With PBE, we obtain for ordered CdSe0.2Te0.8 (11-20) (R3m, rhombohedral) (6.9 Å thin film) a calculated minimum direct band gap of 1.432 eV. In experiments on bulk CdSe0.2Te0.8 (alloy, F-43m), the band gap is 1.43 eV (photoluminescence). Calculations on Bi2PbSe4 (R-3m, rhombohedral) with rVV10 yield a calculated minimum direct band gap of 0.261 eV. In experiments on it, the band gap is 0.32 eV. Calculations on MgO (magnesium oxide) with HSE06 yield a calculated minimum direct band gap of 6.203 eV. Measurements on it find a band gap of 7.8 eV (magnesia). With PBE, we obtain for SnHfO4 (1 0 0) (Cmmm, orthorhombic) (13.6 Å thin film) a calculated minimum direct band gap of 1.620 eV. With r2SCAN+rVV10, we obtain for an atomically thin sheet of brucite H2MgO2 (layer count 4) a calculated minimum direct band gap of 4.108 eV. Calculations on an atomically thin sheet of CuI (copper(I) iodide) (P3m1, trigonal) (layer count 3) with PBE+D3(BJ) yield a calculated minimum direct band gap of 1.730 eV. Experiment gives bulk CuI (zincblende, F-43m) a band gap of 3.12 eV (direct, T up to about 10 K). With PBEsol, we obtain for the (110) surface of AlN (F-43m) (7.8 Å film) a calculated minimum direct band gap of 2.663 eV. When AlN (F-43m) is measured, the smallest direct gap is 5.93 eV (film, spectroscopic ellipsometry). With PBE, we obtain for an atomically thin sheet of WSSe (R3m, rhombohedral) (layer count 3) a calculated minimum direct band gap of 0.631 eV. When WSSe (alloy, P63/mmc) is measured, the optical gap is 1.77 eV (1 layer, micro-photoluminescence peak). Calculations on the (010) surface of Si2N2O (Cmc21) (11.0 Å film) with PBEsol+D3(BJ) yield a calculated minimum direct band gap of 3.202 eV. With LDA, we obtain for a sheet of SnGeSe2 (P21/m) (1 layer) a calculated minimum direct band gap of 1.142 eV. Calculations on ordered Hf0.5Ti0.5O2 (1 0 0) (I-4m2, tetragonal) (7.8 Å thin film) with HSEsol yield a calculated minimum direct band gap of 4.909 eV. Calculations on anatase hafnium oxide (0 0 1) (7.9 Å thin film) with r2SCAN yield a calculated minimum direct band gap of 4.286 eV. In the lab, bulk HfO2 (phase not stated) shows a smallest direct gap of 5.9 eV. Calculations on the (10-10) surface of ZnO (zinc oxide) (14.2 Å thin film) with HSE06@PBE yield a calculated minimum direct band gap of 2.445 eV. Experimentally, bulk ZnO (P63mc) has a band gap of 3.2 eV (bulk). Calculations on an atomically thin sheet of ordered MoS1.5Se0.5 (Cm, monoclinic) (1L) with HSE06@PBE yield a calculated minimum direct band gap of 2.238 eV. Calculations on Al2PSb (R3m) with r2SCAN yield a calculated minimum direct band gap of 0.842 eV. Calculations on an atomically thin sheet of CuInTe2 (copper indium telluride) (P-4m2, tetragonal) (layer count 3) with HSE06 yield a calculated minimum direct band gap of 1.079 eV. In experiments on bulk CuInTe2 (I-42d), the band gap is 0.97 eV (single crystal, 293 K, absorption edge from transmission and reflection).